When 4H-zinc sulfide (10-10) (6.7 Å thick) is calculated with PET-OMAD-S (machine-learned potential), the γ_surf is 0.56 J m⁻². We ran PET-OMAD-S+D3(BJ) (machine-learned potential) on a sheet of 2H-SnS2 (P-3m1) (3 layers) and found that its cleavage energy Ecl is 0.52 J m⁻². When YScInN3 (11-20) (P3m1) (6.7 Å thick) is calculated with GGA-PBE, the electron affinity χ is 2.91 eV. We ran PET-OMAD-S+D3(BJ) (machine-learned potential) on the (10-10) surface of wurtzite ZnO (P63mc) (11.2 Å film) and found that its γ_surf is 1.32 J m⁻². When an ultrathin sheet of Zn2PBr (R3m) (2-layer-thick film) is calculated with PBE+D3(BJ), the mean distance to the closest neighbouring atom is 2.364 Å, the thickness excluding van der Waals radii is 10.45 Å and the average layer-to-layer distance is 6.815 Å. We ran LDA on a neutral Co-on-Ge antisite defect (Co_Ge) in YCo2Ge2 (I4/mmm) (supercell size: 25 atoms, reference: pure elements) (remark: doubtful: it includes the strain energy of another functional's geometry) and found that its defect formation energy is 1.91 eV. When ScIn3O6 (Cm) is calculated with GGA-PBEsol, the average volume per atom is 12.9 Å^3/atom. We ran GGA-PBEsol on Bi substituting for Te in Sn2S3Te (R-3m) (1 in 4) (remark: doubtful: the moment doesn't fit the electron count, so bands are partly filled on this k-mesh) and found that its net spin magnetic moment per cell is 0.519 Bohr magnetons and its max. atomic spin moment ms is 0.090 Bohr magnetons. When monoclinic zirconia (010) (P21/c) (7.8 Å thick) is calculated with HSE06@PBE, the computed band gap Eg is 3.53 eV. In the lab, bulk ZrO2 (P21/c) shows a band gap of 5.5 eV. When rock-salt niobium carbide (110) (Fm-3m) (6.3 Å thick) is calculated with GGA-PBE (remark: doubtful: it includes the strain energy of another functional's geometry), the γ_surf is 3.01 J m⁻². In experiments on NbC (Fm-3m), the mean surface energy is 2.35 J/m². We ran r²SCAN on Cd8Zn3HgS2Se10 (P1) and found that its average distance from Zn to its 4 nearest neighbors is 2.483 Å. When Cd3Zn3S4Se2 (P3m1) is calculated with GGA-PBE, the average volume per atom is 24.2 Å^3/atom.